Calculated properties

We ran r2SCAN on HfPt3Zr4N2 (Fmmm, #69) and found that its density is 11.41 g/cc, its average nearest-neighbor distance is 2.322 angstrom, its unit-cell edge length a is 8.214 angstrom, its unit cell dimension b is 8.797 angstrom, its cell length c is 9.315 angstrom and its ⟨d_NN⟩ (Pt site, 2-fold coordination) is 2.225 angstrom. We ran r²SCAN+D3(BJ) on As2S3 (Pnma) and found that its density is 3.734 g/cc, its average nearest-neighbor distance is 2.279 angstrom, its unit-cell edge length a is 11.18 angstrom, its unit cell dimension b is 3.533 angstrom, its cell length c is 11.08 angstrom and its mean radius of the first coordination shell around the arsenic site is 2.443 angstrom. Experimentally, As2S3 (auripigment (orpiment), P21/c) has a density of 3.49 g/cm³. We ran r2SCAN on CSi5 (P3m1, #156) and found that its density is 2.516 g/cc, its average nearest-neighbor distance is 2.130 angstrom, its unit-cell edge length a is 3.598 angstrom, its cell length c is 8.976 angstrom and its ⟨d_NN⟩ (C site, 4-fold coordination) is 2.092 angstrom. We ran r2SCAN on LiZrPtGa (F-43m) and found that its density is 9.607 g/cc, its average nearest-neighbor distance is 2.731 angstrom, its unit-cell edge length a is 6.308 angstrom and its ⟨d_NN⟩ (Ga site, 8-fold coordination) is 2.731 angstrom. We ran r2SCAN on Ba2Zn3 (R-3m, #166) and found that its density is 4.680 g/cc, its average nearest-neighbor distance is 3.168 angstrom, its unit-cell edge length a is 4.710 angstrom, its cell length c is 26.08 angstrom and its mean radius of the first coordination shell around the zinc site is 3.112 angstrom. We ran r2SCAN on Cs3KPb4O6 (R3) and found that its density is 6.206 g/cc, its average nearest-neighbor distance is 2.430 angstrom, its unit-cell edge length a is 12.71 angstrom, its cell length c is 7.824 angstrom, its K–neighbour distance averaged over the 6 closest atoms is 2.976 angstrom and its Cs–neighbour distance averaged over the 6 closest atoms is 3.164 angstrom. We ran PBEsol on ordered ZnTe0.5Se0.5 (Cm, #8) and found that its density is 4.692 g/cc, its average nearest-neighbor distance is 2.481 angstrom, its unit-cell edge length a is 15.07 angstrom, its unit cell dimension b is 4.137 angstrom, its cell length c is 10.73 angstrom and its conventional unit cell angle β is 134.4 degrees. When Ta2Zr2VN5 (P-6m2, #187) is calculated with r2SCAN, the density is 10.12 g/cc, the average nearest-neighbor distance is 2.204 angstrom, the unit-cell edge length a is 2.973 angstrom, the cell length c is 14.27 angstrom and the ⟨d_NN⟩ (Zr site, 6-fold coordination) is 2.292 angstrom. When RbC2N2Br (C2/m, #12) is calculated with PBEsol, the density is 2.114 g/cc, the average nearest-neighbor distance is 1.630 angstrom, the unit-cell edge length a is 7.899 angstrom, the unit cell dimension b is 4.633 angstrom, the cell length c is 9.529 angstrom and the conventional unit cell angle β is 101.6 degrees. When ZnO2 (Pa-3, #205) (-4.5% biaxial strain in the (001) plane) is calculated with r2SCAN, the density is 5.855 g/cc, the average nearest-neighbor distance is 1.651 angstrom, the d_min(Zn–first shell) is 2.009 angstrom, the longest center-to-vertex distance in the Zn coordination polyhedron is 2.170 angstrom and the out-of-plane strain ε_⊥ for the (001) orientation is 4.703 %. Experimentally, unstrained ZnO2 (cubic, Pa-3) has a density of 5.6 g/cm³ (X-ray density, Z = 4). We ran HSE06 on KAgH3 (I4/mmm) and found that its density is 3.420 g/cc, its average nearest-neighbor distance is 1.935 angstrom, its unit-cell edge length a is 5.765 angstrom, its cell length c is 8.764 angstrom and its Ag–neighbour distance averaged over the 2 closest atoms is 1.696 angstrom. When TiCoSi (Pnma, #62) is calculated with PBEsol, the density is 5.910 g/cc, the average nearest-neighbor distance is 2.369 angstrom, the unit-cell edge length a is 6.056 angstrom, the unit cell dimension b is 3.675 angstrom, the cell length c is 6.812 angstrom and the ⟨d_NN⟩ (Co site, 12-fold coordination) is 2.592 angstrom. Experiment gives TiCoSi (Pnma) a = 6.1 Å (powder, Guinier X-ray diffraction, on the paper's own axes). When In3GaAl2Sb6 (P3m1, #156) is calculated with r2SCAN, the density is 5.158 g/cc, the average nearest-neighbor distance is 2.722 angstrom, the unit-cell edge length a is 4.481 angstrom, the cell length c is 22.19 angstrom and the ⟨d_NN⟩ (Sb site, 4-fold coordination) is 2.755 angstrom. We ran r2SCAN on Ni3Zn (Pm-3m, #221) and found that its density is 9.097 g/cc, its average nearest-neighbor distance is 2.498 angstrom, its unit-cell edge length a is 3.532 angstrom and its ⟨d_NN⟩ (Zn site, 12-fold coordination) is 2.498 angstrom. When NbMoS2Se2 (P-6m2, #187) is calculated with r²SCAN+rVV10, the density is 5.662 g/cc, the average nearest-neighbor distance is 2.501 angstrom, the unit-cell edge length a is 3.324 angstrom, the cell length c is 12.60 angstrom and the ⟨d_NN⟩ (Nb site, 6-fold coordination) is 2.472 angstrom. We ran r2SCAN on cubic CaZrO3 (Pm-3m, #221) and found that its density is 4.283 g/cc, its average nearest-neighbor distance is 2.226 angstrom, its unit-cell edge length a is 4.112 angstrom and its ⟨d_NN⟩ (Zr site, 6-fold coordination) is 2.056 angstrom. As measured, it has a = 4.02 Å (diffraction). As measured, CaZrO3 (perovskite type, Pnma) has a density of 4.621 g/cm³ (X-ray cell volume).